{"formula": "LiNbO3-type InFeO3", "xc": "HSE06", "computed least direct gap [eV]": 3.77, "computed band gap with spin-orbit coupling [eV]": 3.62}
{"formula": "Sc6SbO12", "sg": "R-3", "case": "(21-31) surface", "xc": "r2SCAN", "surface energy [J/m²]": 0.85}
{"formula": "RuInO4", "sg": "P2/c", "xc": "r2SCAN", "volume [Å³ per atom]": 11.6}
{"formula": "Mn3As(110) surface", "sg": "Cmcm", "xc": "r2SCAN", "work function [eV]": 4.14}
{"formula": "Cd3BeTe4", "sg": "P-43m", "xc": "a model fitted to full electron-phonon transport (PBEsol, on bands fitted to HSE06's, with spin-orbit coupling)", "best power factor with holes, as a mean over directions, by a model fitted to full matrix elements [μW/(cm K²)]": 13}
{"formula": "CeTl2Se3", "sg": "P2_1/m", "xc": "r2SCAN+rVV10", "volume [Å³ per atom]": 30.6}
{"formula": "Sr3La4O9", "sg": "Cc", "xc": "AMSET (on r2SCAN's bands)", "remark": "without piezoelectric scattering", "mobility of electrons in the photodiode [cm²/(V s)]": 3.6, "mobility of holes in the photodiode [cm²/(V s)]": 2.5}
{"formula": "AgCdGaTe3", "sg": "Cc", "case": "temperature: 300", "xc": "HSE06", "lattice thermal conductivity in its best direction at 300 K by the Boltzmann equation in HSE06 [W/(m K)]": 2.08, "mean lattice thermal conductivity with one isotope of each element at 300 K by the Boltzmann equation in HSE06 [W/(m K)]": 2.00, "share of the heat-carrying phonons' scattering that is by four-phonon collisions at 300 K by the Boltzmann equation in HSE06 [%]": 18.0, "free path beyond which half of the heat is carried at 300 K by the Boltzmann equation in HSE06 [nm]": 137.6, "lattice thermal conductivity along a at 300 K by the Boltzmann equation in HSE06 [W/(m K)]": 2.02, "lattice thermal conductivity along b at 300 K by the Boltzmann equation in HSE06 [W/(m K)]": 1.89}
{"formula": "Mn2Na3SbO6", "sg": "C2/m", "case": "start: HSE06", "xc": "G0W0@HSE06", "band gap by G0W0 from HSE06 [eV]": 4.22, "least direct gap within one spin by G0W0 from HSE06 [eV]": 4.22, "splitting of the conduction edge between the spins by G0W0 from HSE06 [eV]": 0.00, "splitting of the valence edge between the spins by G0W0 from HSE06 [eV]": 0.00}
{"formula": "alpha-CoI2", "sg": "P-3m1", "case": "(10-10) surface", "xc": "r2SCAN+rVV10", "surface energy [J/m²]": 0.34}
{"formula": "ZnAg2GeTe4", "sg": "I-4", "xc": "r2SCAN+rVV10", "energy of formation [eV per atom]": -0.18}
{"formula": "Al2Hf5C3", "sg": "R-3m", "xc": "r2SCAN", "width of the hyperbolic range of photon energy [eV]": 0.00, "chroma C*": 5, "lightness L*": 72, "redness a*": 5, "yellowness b*": 1, "least plasma energy over polarisations [eV]": 1.83}
{"formula": "Pt7LuSr2P3", "sg": "I-4m2", "xc": "the Boltzmann equation for a metal (on r2SCAN's electron-phonon coupling, with PBEsol's spin-orbit correction)", "mean free path of electrons at 300 K in r2SCAN, with any correction for spin-orbit coupling [nm]": 5.9, "phonon-limited resistivity at 300 K [μΩ cm]": 71.07, "resistivity at 300 K of a square wire 8 nm wide in r2SCAN, with any correction for spin-orbit coupling [μΩ cm]": 78.2, "Drude lifetime of the electrons at 300 K in r2SCAN, with any correction for spin-orbit coupling [fs]": 13.0, "ratio of the highest to the lowest resistivity by direction in r2SCAN, with any correction for spin-orbit coupling": 3.50, "phonon-limited resistivity at 300 K along the best direction in r2SCAN, with any correction for spin-orbit coupling [μΩ cm]": 54.15}
{"formula": "ScMn2O6", "sg": "P-31m", "xc": "Boltzmann equation in r2SCAN", "mean width of the phonons, as a share of their frequency, in r2SCAN at 300 K [%]": 1.5}
{"formula": "Ho2Ir2Al", "sg": "Immm", "xc": "r2SCAN", "energy of formation [eV per atom]": -1.05}
{"formula": "ScAgO2", "sg": "P6_3/mmc", "case": "gap: HSE06", "xc": "the Bethe-Salpeter equation (on r2SCAN's bands)", "binding energy of the lowest singlet exciton by the Bethe-Salpeter equation [eV]": 0.263, "height of the first bright exciton above the lowest singlet [meV]": 94, "separation of the lowest singlet from the first that isn't dark [meV]": 94, "total oscillator strength of the first bright exciton [per nm³]": 11.71, "best-polarised oscillator strength of the first bright exciton [per nm³]": 17.6}
{"formula": "alpha-beryllium oxide", "xc": "r2SCAN", "volume [Å³ per atom]": 6.9, "measured": "volume = 6.90 Å³/atom (diffraction)"}
{"formula": "Mn2ThGe2", "sg": "I4/mmm", "xc": "r2SCAN", "net moment [μB per atom]": 0.00}
{"formula": "Ruddlesden–Popper Sn2Ba3O7", "xc": "Boltzmann equation in r2SCAN", "share of the lattice thermal conductivity that is tunnelling between modes at 300 K by the Boltzmann equation in r2SCAN [%]": 5.46, "ratio of the best direction's lattice thermal conductivity to the worst's at 300 K by the Boltzmann equation in r2SCAN": 1.87, "lattice thermal conductivity in its worst direction at 300 K by the Boltzmann equation in r2SCAN [W/(m K)]": 3.35, "mean width of the phonons, as a share of their frequency, at 300 K by the Boltzmann equation in r2SCAN [%]": 2.36, "mean lattice thermal conductivity at 300 K by the Boltzmann equation in r2SCAN [W/(m K)]": 5.29}
{"formula": "PtGd3(031) surface", "sg": "Pnma", "xc": "r2SCAN", "surface energy [J/m²]": 0.95}
{"formula": "tetraindium triselenide", "sg": "Pnnm", "xc": "r2SCAN with independent particles and HSE06's gap, at long wavelengths", "long-wave birefringence by independent particles": 0.574, "long-wave refractive index by independent particles": 3.51}
{"formula": "BaZnC2O6", "sg": "R-3", "xc": "r2SCANh", "electronic permittivity": 2.82, "lowest optical vibration at Γ [cm⁻¹]": -42, "highest vibration at Γ, with the longitudinal shift [cm⁻¹]": 1583}
{"formula": "Cu3NdS3", "sg": "R-3", "xc": "HSE06", "remark": "4f levels left out", "computed least direct gap [eV]": 2.37, "computed band gap with spin-orbit coupling [eV]": 1.98}
{"formula": "MnCo2In2", "sg": "Immm", "xc": "r2SCAN", "net moment [μB per atom]": 0.00}